DFT results

K2Si4O9 (P-1) was studied in r2SCAN meta-GGA, where its mean atomic volume equals 15.8 Å^3/atom. Experiment gives K2Si4O9 (P63/m) a volume of 12.00 Å³/atom (diffraction).
Y7In8GaTe16 (R-3m) was studied in HSEsol, where its mean atomic volume equals 31.7 Å^3/atom.
Within r2SCAN meta-GGA, FeBe8Si7As12P4 (P1) is found to have a mean atomic volume of 18.4 Å^3/atom.
Within r2SCAN meta-GGA, SrCaMgP2 (Cmc2_1) is found to have a mean atomic volume of 24.9 Å^3/atom.
Mg2Cd3Se5 (Cmc2_1) was studied in r2SCAN+rVV10, where its mean atomic volume equals 27.4 Å^3/atom.
Nd2Nb3Si4 (P21/c) was studied in r2SCAN meta-GGA, where its mean atomic volume equals 18.9 Å^3/atom.
Within r2SCAN meta-GGA, Cu8PdB8C31N32 (P1) is found to have a mean atomic volume of 15.6 Å^3/atom.
BiZn8Sc15O32 (R-3m) was studied in HSE06 hybrid DFT, where its mean atomic volume equals 12.1 Å^3/atom.
Within HSEsol, PbCd23Be6Se30 (P1) is found to have a mean atomic volume of 25.4 Å^3/atom.
Within r2SCAN meta-GGA, TiTaN (P4/nmm) is found to have a mean atomic volume of 12.6 Å^3/atom.
Within r2SCAN meta-GGA, MgMnO3 (R-3) is found to have a mean atomic volume of 9.6 Å^3/atom.
perovskite TbRhO3 was studied in r2SCAN meta-GGA, where its mean atomic volume equals 11.5 Å^3/atom. In the lab, it shows a volume of 11.51 Å³/atom (294 K, diffraction).
TlPrTe2 (R-3m) was studied in r2SCAN+rVV10, where its mean atomic volume equals 36.4 Å^3/atom.
Within HSE06 hybrid DFT, AgZn2BO4 (I-42m) is found to have a mean atomic volume of 10.5 Å^3/atom.
La3InO6 (Cmc2_1) was studied in r2SCAN+rVV10, where its mean atomic volume equals 16.3 Å^3/atom.
Within r2SCAN meta-GGA, Y5CuS4 (C2/m) is found to have a mean atomic volume of 21.6 Å^3/atom.
Cs16NaCu15Se16 (C2/m) was studied in HSEsol, where its mean atomic volume equals 32.9 Å^3/atom.
Within r2SCAN meta-GGA, YNiGe (Pnma) is found to have a mean atomic volume of 17.6 Å^3/atom.
MgNiIn (Fddd) was studied in r2SCAN meta-GGA, where its mean atomic volume equals 17.1 Å^3/atom.
Within r2SCAN meta-GGA, Sc4AsS3 (R-3m) is found to have a mean atomic volume of 18.4 Å^3/atom.
Within r2SCAN meta-GGA, Hf3SnN (Cmcm) is found to have a mean atomic volume of 17.6 Å^3/atom.
Al4GeS4 (F-43m) was studied in r2SCAN meta-GGA, where its mean atomic volume equals 27.8 Å^3/atom.
2H delafossite CuAlO2 was studied in r2SCAN meta-GGA, where its mean atomic volume equals 9.9 Å^3/atom. When it is measured, the volume is 9.99 Å³/atom (diffraction).
NiGaSn (I4/mmm) was studied in r2SCAN meta-GGA, where its mean atomic volume equals 17.5 Å^3/atom.
La3Mg7Ga4 (C2/m) was studied in r2SCAN meta-GGA, where its mean atomic volume equals 23.8 Å^3/atom.
Ca2Nb8O11 (I4/mmm) was studied in r2SCAN meta-GGA, where its mean atomic volume equals 12.9 Å^3/atom.
Pr2Pt4Zn3 (Cmce) was studied in r2SCAN+rVV10, where its mean atomic volume equals 18.3 Å^3/atom.
Within r2SCAN+rVV10, YInTe3 (Cmc2_1) is found to have a mean atomic volume of 36.0 Å^3/atom.
Pd7InGe2 (I4/mmm) was studied in r2SCAN meta-GGA, where its mean atomic volume equals 16.2 Å^3/atom.
Within r2SCAN meta-GGA, Zr6Nb30C24S (Cm) (spin-unpolarized) is found to have a mean atomic volume of 13.5 Å^3/atom.
Within r2SCAN meta-GGA, PuSb3 (C2/m) is found to have a mean atomic volume of 27.2 Å^3/atom.
Within r2SCAN meta-GGA, VRuP2 (P2_1/m) is found to have a mean atomic volume of 13.6 Å^3/atom.